Calculated properties

According to DFT (LDA), ReSSe (P63mc) has a mean density of states in a window of roughly ±0.2 eV centred on EF of 0.697 states/eV per atom. At the rev-vdW-DF2 level, Ga3B3N4P2 (P3m1) shows a ΔEf of 0.16 eV/atom. According to B3PW91, zinc-blende CdTe (F-43m) has a computed bandgap energy of 1.85 eV. In the lab, it shows a band gap of 1.56 eV (zincblende, 300 K). According to MS2, CuBiOTe (P4/nmm) has a volume of 19.0 A^3/atom. According to PET-OMat-S (machine-learned potential), CuZnO2 (P-4m2) (+3% biaxial strain in the (001) plane) has a volume of 12.0 A^3/atom. According to DFT-PBEsol, YAlN2 (R-3m) has a lowest ω_opt(Γ) (< 0 if imaginary) of 179.9 cm^-1. At the hybrid DFT (HSE06) level, Ba2Al4AsP3 (P21) shows a computed bandgap energy of 1.55 eV. According to DFT-PBE, a sheet of HgCl2 (remark: without LO-TO splitting) has a highest phonon wavenumber at q = 0 (without LO–TO splitting) of 207 cm^-1. According to PET-OMat-S (machine-learned potential), fluorite-type ScH2 (Fm-3m) has a ΔEf of -0.69 eV/atom. When it is measured, the formation enthalpy is -48 kcal/mol (from dissociation pressures). At the DFT (r2SCAN) level, Na2SrSiS4 (P-42c) shows a ΔEf of -1.38 eV/atom. At the DFT-PBE level, CuInC2O6 (R-3) shows an a-axis length of 4.856 Å, a lattice parameter c of 16.07 Å, a crystallographic density Dx of 4.528 g/cm^3 and an avg. NN distance rNN of 1.490 Å. At the DFT (LDA) level, β-titanium shows a mean density of states in a window of roughly ±0.2 eV centred on EF of 2.024 states/eV per atom and an average electron speed at the Fermi level of 3.296 10⁵ m/s. According to DFT-PBEsol, szomolnokite (H2FeSO5) (C2/c) (+0.75% shear strain between [100] and [010]) (remark: not the ground state) has a maximum atom-resolved spin moment of 3.505 μ_B, an E_strain of 0.048 meV atom⁻¹ and a shear stress τ of 0.187 GPa. At the PET-OMAD-S+D3(BJ) (machine-learned potential) level, In5P3As2 (I-4m2) (remark: without LO-TO splitting) shows a highest phonon wavenumber at q = 0 (without LO–TO splitting) of 328 cm^-1. At the DFT-PBE level, RbFePBr (Cc) (+3% uniaxial strain along [001]) (remark: doubtful) shows a mean density of states in a window of roughly ±0.2 eV centred on EF of 0.711 states/eV per atom, an E_strain of 5.357 meV atom⁻¹ and a uniaxial stress (tension positive) of 1.932 GPa. At the PET-OMAD-S (machine-learned potential) level, delta-tungsten mononitride (P-6m2) (+1.8% shear strain between [11-20] and [0001]) shows an E_strain of 0.818 meV atom⁻¹ and a shear stress τ of 1.372 GPa. At the PET-OMAD-S (machine-learned potential) level, ZnHfSb2 (R3m) shows a ΔEf of 0.16 eV/atom. According to revPBE, cubic CsO4Cl has a volume of 23.2 A^3/atom. As measured, CsO4Cl (F-43m) has a volume of 21.01 Å³/atom (diffraction). At the SevenNet-l3i5 (machine-learned potential) level, InAlSb2 (P3m1) shows a volume of 33.1 A^3/atom. At the LAK level, silicon dioxide (C2221) (+3% uniaxial strain along [001], other dimensions held) shows a computed bandgap energy of 5.92 eV. Experimentally, unstrained SiO2 (amorphous, fused silica) has a band gap of 8.9 eV. At the DFT-PBEsol level, Ba2NdSbO6 (R-3) (-2.4% uniaxial strain along [0001]) (remark: doubtful: the run may have ended in a false, metastable or unconverged electronic or spin state) shows a maximum atom-resolved spin moment of 2.806 μ_B, an E_strain of 20.32 meV atom⁻¹ and a uniaxial stress (tension positive) of -3.792 GPa. According to PBE+U, Cr2SeO6 (P42/mnm) has a ΔEf of -1.74 eV/atom. At the PBE+U level, BiFeTa2O8 (Cm) (-1% uniaxial strain along [010]) shows a maximum atom-resolved spin moment of 4.224 μ_B. According to DFT-PBE, In3Li5O4 (Cm) has a computed bandgap energy of 0.00 eV. According to DFT-PBE, Ti6Co8Ni8Si7 (Fm-3m) has a volume of 11.9 A^3/atom. According to rev-vdW-DF2, ordered GeS0.5Se0.5 (Pmn21) (+2.4% biaxial strain in the (010) plane) has an E_strain of 6.638 meV atom⁻¹ and an avg. in-plane stress (+ = tension) of 1.974 GPa. At the DFT-PBEsol level, CdPb3Te4 (Pm-3m) (remark: doubtful: the k-mesh, or the interpolation on it, may be too coarse) shows a mean density of states in a window of roughly ±0.2 eV centred on EF of 0.087 states/eV per atom. According to DFT-PBEsol, Zn2Al3 (C2/m) (+2% biaxial strain in the (100) plane) has a computed bandgap energy of 0.00 eV. At the optB88-vdW level, ordered W0.75Mo0.25S2 (Imm2) (-1% uniaxial strain along [100]) (remark: doubtful) shows an electron effective mass of 0.63 m_e. According to PET-OMAD-S+D3(BJ) (machine-learned potential), ordered InSe0.5S0.5 (P-6m2) has a bulk modulus B0 of 38 GPa. According to DFT-PBE, Ta3AlC2 (P63/mmc) (-2.25% biaxial strain in the (0001) plane) has a strain component in the direction normal to (0001) of 1.445 %. According to DFT-PBE, Mn3Cu2O5 (R-3m) has a crystallographic density Dx of 5.952 g/cm^3, an avg. NN distance rNN of 2.132 Å, an a-axis length of 3.095 Å, a lattice parameter c of 37.53 Å and a mean bond length between the Cu site and its 6 nearest neighbours of 2.261 Å.